DFT results

formula & symmetry & case & functional & remark & result & measured \\
\hline
AlB3N4 & Imm2 & at 0.5 GPa & GFN1-xTB (tight binding) & doubtful: it relaxed to a cell whose proportions differ from the given one's by over 8% & calculated band gap 0.8 eV & - \\
HfTi$_5$N$_6$ & P$\bar{3}$1m & - & MACE-MPA-0 (machine-learned potential) & - & elastic constant C44 101.2 GPa & - \\
MnGeO$_3$ & R3c & P = 10 GPa & DFT (r2SCAN) & not the ground state & volume 9 Å³/atom & MnGeO3 (Pbca) at ambient pressure: volume 12.20 Å³/atom (diffraction) \\
BiCoO$_3$ & R3c & biaxially strained by +1% in the (0001) plane & DFT (LDA) & - & volume 11 Å³/atom & - \\
In$_2$NSb & P$\bar{4}$m2 & - & DFT (r2SCAN) & doubtful & density of states within about 0.2 eV of the Fermi level 0.400 states/eV per atom; mean Fermi velocity 4.669 10⁵ m/s & - \\
PbCl2 & Cmce & on the lattice of PbBr2 & GW (G0W0@PBE) & - & calculated smallest direct gap 5.182 eV & unstrained PbCl2 (orthorhombic, Pnma): band gap 4.86 eV (5 K, from n=1 and n=2 excitons, assumed hydrogenic, exciton series) \\
Mn$_2$BiGaO$_5$ & P6$_3$/mmc & - & DFT (r2SCAN) & - & net moment 0.0 μB/atom & - \\
GeSn3S5Se3 & Pm & - & optB88-vdW & - & mean electron mass 0.15 m_e & - \\
SnWO$_5$ & I4mm & - & DFT-PBE & - & density 4.747 g/cm³; mean distance to the nearest neighbour 1.872 Å; lattice constant a 5.341 Å; lattice constant c 9.384 Å; mean distance from the Sn site to its 5 nearest neighbours 2.006 Å & - \\
Hf$_3$Zr$_2$TiN$_6$ & Cm & - & MACE-MPA-0 (machine-learned potential) & - & lowest optical phonon at the zone centre (negative if imaginary) 90.39 cm⁻¹ & - \\
ordered W$_{0.5}$Mo$_{0.5}$N & P3m1 & - & MACE-MPA-0 (machine-learned potential) & - & bulk modulus 203 GPa & - \\
In$_4$Te$_2$SeS & P3m1 & biaxially strained by -0.75% in the (0001) plane & DFT (r2SCAN) & - & calculated smallest direct gap 0.712 eV & - \\
YSc2InN4 & I4/mmm & - & DFT-PBEsol & - & lattice constant a 4.639 Å; lattice constant c 9.205 Å; density 5.862 g/cm³; mean distance to the nearest neighbour 2.301 Å & - \\
PbMn$_2$SeTe$_2$ & Imm2 & - & DFT (r2SCAN) & - & energy of formation -0.5 eV/atom & - \\
WMoS$_2$Se$_2$ & P$\bar{6}$m2 & - & MACE-MPA-0+D3(BJ) (machine-learned potential) & - & energy of formation -0.8 eV/atom & - \\
NaGaZr2O6 & P4/mmm & on the lattice of NaInZr2O6 & DFT-PBE & - & density of states within about 0.2 eV of the Fermi level 0.486 states/eV per atom & - \\
Ba$_2$BiTaO$_6$ & I4/m & - & DFT-PBE & - & hole mass (harmonic mean over directions) 0.407 m_e & - \\
LaTiO$_2$S & P4/mmm & - & DFT (r2SCAN) & - & energy of formation -2.8 eV/atom & - \\
Ta2AsP & P-6m2 & +3% uniaxial strain along [11-20] & DFT-PBE & without LO-TO splitting & top optical phonon 360 cm-1 & - \\
Hg6S5Se & P3m1 & - & PET-MAD-S 1.6 (machine-learned potential) & - & elastic constant C44 10.34 GPa & - \\
RhNi$_2$Fe$_3$ & P3m1 & - & DFT-PBEsol & - & net moment 1.7 μB/atom & - \\
ordered Mg$_{0.75}$Zn$_{0.25}$O & P3m1 & biaxially strained by -1.5% in the (11$\bar{2}$0) plane & DFT-PBE & - & calculated smallest direct gap 2.123 eV & - \\
FePt2Ni & P4/mmm & +3% biaxial strain in the (110) plane & DFT-PBEsol & - & lattice constant a 3.832 Å; lattice constant c 3.741 Å; density 15.27 g/cm³; mean distance to the nearest neighbour 2.643 Å; shortest distance from Pt to its first shell of neighbours 2.643 Å; longest distance from Pt to its first shell of neighbours 2.775 Å & unstrained FePt2Ni (ferronickelplatinum, P4/mmm): a = 3.871, c = 3.635 Å, density 15.39 g/cm³ (calculated from X-ray cell) \\
LuInGa$_2$O$_6$ & R3 & biaxially strained by +0.8% in the (0001) plane & PET-MAD-S 1.6 (machine-learned potential) & - & volume 11 Å³/atom & - \\